We ran PBEsol on demicheleite-(I) (bismuth thioiodide) (Pnma) and found that its calculated band gap is 1.69 eV. Experimentally, it has a band gap of 1.5 eV (powder, room-temperature diffuse reflectance). When a freestanding sheet of BiSbSeTe2 (P2/m) (2 layers) is calculated with r2SCAN+D3(BJ), the calculated band gap is 0.67 eV.